Simulation summary

1. ZnAl$_{2}$O$_{4}$ spinel [Fd$\bar{3}$m]: PET-OMat, harmonic, on a structure that the potential relaxed and DFT didn't (remark: without LO-TO splitting) maximum zone-center phonon frequency (no LO-TO splitting) 738 cm^-1 [lab value: highest zone-centre phonon = 758 cm⁻¹ (single crystal, Raman)]
2. Nd2Zr2O7 [Fd-3m]: r2SCAN+D4 (remark: without LO-TO splitting) maximum zone-center phonon frequency (no LO-TO splitting) 757 cm^-1